Calculated properties

CV2 in P-3m1
functional: r2SCAN
heat of formation: -0.6 eV atom⁻¹
experiment: CV2 (phase not stated): formation enthalpy -147.5 kJ/mol (298 K)

InAl2P2As in I-4m2
functional: PBEsol
remark: without LO-TO splitting
maximum zone-center phonon frequency (no LO-TO splitting): 418 1/cm

A15 Nb3Ga in Pm-3n, on the lattice of Nb3Sn
functional: PBE
electronic DOS in a window of about ±0.2 eV centered on the Fermi energy: 1.663 states/eV per atom

HfZrC in R3m
functional: PBEsol
volume per atom: 16 Å³/atom

Au2S in Pn-3m
functional: r2SCAN
remark: doubtful
m_e*: 0.26 mₑ

chalcopyrite AgAlSe2 in I-42d
functional: PBE
volume per atom: 25 Å³/atom
experiment: volume 23.83 Å³/atom (diffraction)

rock-salt CaS in Fm-3m, -0.8% biaxial strain in the (111) plane
functional: GW (G0W0@LDA)
theoretical smallest direct gap: 4.939 eV
experiment: unstrained CaS (NaCl type, Fm-3m): smallest direct gap 5.34 eV (single crystal, 2 K, direct gap at X point)

WMoSi in F-43m, on the lattice of WRuSi
functional: RPBE
electronic DOS in a window of about ±0.2 eV centered on the Fermi energy: 0.712 states/eV per atom
average electron speed at the Fermi level: 5.151 10⁵ m/s